According to HISS, Cd$_{3}$Zn$_{3}$S$_{2}$Se$_{4}$ (Cm, No. 8) has a calculated widest gap in the density of states around E$_{F}$ of 2.486 eV and a calculated occupied-unoccupied gap of 2.486 eV.
According to vdW-DF-cx, Ir substituting for Al (next to 1 N) in Al6C3N2 (R-3m) (1 in 24) (remark: doubtful: it includes the strain energy of another functional's geometry) has a substitution energy of 3.94 eV.
According to HSEsol, a (11$\bar{2}$0)-oriented ordered LaP$_{0.5}$As$_{0.5}$ surface (R$\bar{3}$m, No. 166) (4.3 Å film) (remark: doubtful: this k-mesh is coarse for a metal) has an ionisation energy of 3.93 eV.
At the PBEsol level, a (10$\bar{1}$1)-oriented RhCo$_{4}$ surface (R$\bar{3}$m, No. 166) (6.6 Å film) shows a DOS within ~0.2 eV of E$_{F}$ of 1.291 states/eV per atom, a spin polarisation of the electronic states near the Fermi level of -50.25 % and a largest local magnetic moment (spin contribution) of 1.931 Bohr magnetons.
At the PBEsol level, a (0 0 1)-oriented AgZn$_{4}$ surface (C2/m, No. 12) (5.5 Å film) shows a WF of 4.20 eV.
At the MS0 level, La substituting for Ba in Ba3SrAs (R-3m) (1 in 21) shows a DOS within ~0.4 eV of E$_{F}$ of 0.932 states/eV per atom.
At the PBEsol level, neutral Au$_{Al}$ in LaAu$_{2}$AgAl$_{2}$ (P$\bar{3}$m1, No. 164) (24-atom cell) (remark: doubtful: it relaxed to a cell whose proportions differ from the given one's by over 8%) shows a DOS within ~0.4 eV of E$_{F}$ of 0.489 states/eV per atom.
According to PBEsol, neutral V$_{Sc}$ (14-fold site) in Sc$_{4}$Zn$_{3}$Al (R$\bar{3}$m, No. 166) (32-atom cell, from the pure elements) has an E$_{f}$ of 2.35 eV.
At the LDA level, a (1 0 0)-oriented ordered Ga$_{0.5}$Al$_{0.5}$N surface (Pca2$_{1}$, No. 29) (5.4 Å film) (remark: doubtful: it includes the strain energy of another functional's geometry) shows a surface energy of 2.00 J/m2.
At the MACE-MPA-0 (machine-learned potential) level, As$_{Ge}$ in TaNbGe (Pnma, No. 62) (1 in 8) shows a substitution energy of -0.24 eV.
According to PBEsol, a (10$\bar{1}$0)-oriented MgRh$_{3}$In$_{2}$ surface (P$\bar{3}$m1, No. 164) (11.6 Å film) has a surface energy of 2.00 J/m2.
At the AM05 level, Ni substituting for Al (next to 2 Al and 10 Pt) in Pt5Al3 (Pbam) (1 in 12) (remark: doubtful: the average over energy may be far from the value at the Fermi level itself, and can even change the other way) shows a DOS within ~0.4 eV of E$_{F}$ of 0.380 states/eV per atom.
At the rMS-RPBEl level, the (10-11) surface of PdCu2Sn4 (R-3m) (7.3 Å film) (remark: doubtful: it includes the strain energy of another functional's geometry) shows a surface energy of 0.65 J/m2.
According to rMS-RPBEl, a (1 1 1)-oriented CaTl$_{3}$ surface (Pm$\bar{3}$m, No. 221) (22.0 Å film) has a DOS within ~0.2 eV of E$_{F}$ of 0.553 states/eV per atom.
Experiment gives undoped GeO2 (rutile, P42/mnm) a band gap of 4.68 eV (10 K, optical absorption). According to PBEsol, Se substituting for Ge in α-PbO2-type GeO2 (Pbcn) (1 in 8) has a calculated widest gap in the density of states around E$_{F}$ of 1.965 eV and a calculated occupied-unoccupied gap of 1.965 eV.
At the r²SCAN level, Hg$_{Cd}$ (site 1 of 2) in ordered Mg$_{0.5}$Cd$_{0.5}$Te (P1, No. 1) (1 in 8) shows a unit-cell parameter a of 4.612 Å, a b-axis lattice constant of 7.960 Å, a c lattice constant of 7.980 Å, an average bond length at the dopant site (4 nearest neighbors) of 2.851 Å and an atomic volume change ΔΩ/Ω$_{0}$ of 0.059 %.